Simulation summary

HSE06@PBE gives silica(010) surface in Pna2₁ (d_slab = 7.1 Å) a calculated smallest direct gap of 5.560 eV. As measured, bulk SiO2 (P42/mnm) has an optical gap of 8.75 eV (single crystal, 290 K, optical absorption threshold). GGA-PBEsol gives TiZrSr₂O₆(100) surface in I4/m (d_slab = 8.4 Å) a surface energy of 1.13 J/m2. GGA-PBE gives VMoCo2Ni2 in C2 a volume of 11.8 Å³/atom. GGA-PBE gives a V_Ti⁰ center (site 1 of 2) in ordered Hf₀.₅Ti₀.₅N in P2/m (24-atom supercell, elemental reference states) a formation energy of 2.19 eV.